Calculated properties

At the r²SCAN+rVV10 level, orthorhombic C6HN2OS4 (Fdd2) shows a volume of 13.5 Å^3/atom. Measurements on C6HN2OS4 (Fdd2) find a volume of 15.56 Å³/atom (296 K, diffraction). According to DFT (r2SCAN), orthorhombic LaSc2Zr intermetallic (Pmmm) has a volume of 27.0 Å^3/atom. According to DFT (r2SCAN), PrRh2B2C (I4/mmm) has a volume of 12.8 Å^3/atom. According to r²SCAN+rVV10, cubic cesium potassium americium chloride Cs2KAmCl6 (Fm-3m) has a volume of 35.2 Å^3/atom. At the DFT (r2SCAN) level, cubic calcium lanthanum silver germanide CaLaAgGe (F-43m) shows a volume of 25.7 Å^3/atom. According to DFT (r2SCAN), rhombohedral CoPt2Al4 intermetallic (R-3m) has a volume of 14.7 Å^3/atom. At the r²SCAN+U+rVV10 level, KNiIrBr6 (P312) shows a volume of 29.4 Å^3/atom. According to r²SCAN+U, monoclinic CoZnSi2O6 (C2/c) has a volume of 11.0 Å^3/atom. At the DFT (r2SCAN) level, tetragonal titanium manganese carbide TiMn2C (P4/nmm) shows a volume of 12.1 Å^3/atom. At the DFT (r2SCAN) level, tetragonal MoRh6Pd intermetallic (P4/mmm) shows a volume of 14.0 Å^3/atom. According to DFT (r2SCAN), orthorhombic scandium tin antimonide Sc5Sn2Sb2 (Cmce) has a volume of 23.9 Å^3/atom. At the r²SCAN+rVV10 level, orthorhombic sodium silver tin chloride NaAgSnCl4 (Imma) shows a volume of 26.6 Å^3/atom. At the r²SCAN+U+rVV10 level, triclinic potassium mercury iron chloride KHg2FeCl8 (P-1) shows a volume of 26.2 Å^3/atom. According to r²SCAN+rVV10, triclinic C8H11Cl2N3O4 (P-1) has a volume of 10.2 Å^3/atom. At the r²SCAN+rVV10 level, tetragonal calcium bismuth arsenide Ca2BiAs2 (P4/mbm) shows a volume of 25.4 Å^3/atom. According to DFT (r2SCAN), rhombohedral lithium tantalum oxide LiTaO3 (R3m) has a volume of 12.3 Å^3/atom. Measurements on LiTaO3 (R3c) find a volume of 10.57 Å³/atom (293 K, diffraction).